First-principles data

formula	space group	system	functional	result	measured
PdHg	-	slab model of the (110) surface, about 11 Å thick	LDA	unit-cell edge length a 3.700 Å; b lattice parameter 4.224 Å; mean distance to the closest neighbouring atom 2.771 Å; thickness excluding van der Waals radii 8.807 Å	-
hcp cadmium	-	-	RPBE+D3	computed electronic band gap 0.00 eV	band gap = 0 eV (a metal, no gap)
CdI2-type MgI2	P-3m1	-	r2SCAN+D3(BJ)	average volume per atom 34.3 Å³/atom	volume = 34.18 Å³/atom (150 K, diffraction)
Hf4WC5	R-3m	Zr substituting for Hf (site 1 of 2), 1 in 12	PBEsol	unit-cell edge length a 3.218 Å; c lattice constant 39.43 Å; doped-site bond distance d$_{avg}$, averaged over the 6 nearest neighbours 2.311 Å; relative change in volume per atom 0.350 %	-
Zr$_4$CrN$_5$	Immm, orthorhombic	-	HSE06	magnetic moment 0.31 μ_B/atom	-
C15 ScAl$_2$	-	-	r2SCAN	unit-cell edge length a 7.557 Å	a = 7.58 Å (Cu2Mg type)
Li$_2$Zn$_2$SbP	P$\bar{4}$m2, tetragonal	-	PBEsol+D3(BJ)	average volume per atom 17.1 Å³/atom	-
SnGeSi$_{14}$	P$\bar{4}$m2, tetragonal	neutral V$_{Si}$ center (site 1 of 4), 64-atom cell	optB88-vdW	computed energy separation between the highest filled and lowest empty states 0.000 eV	-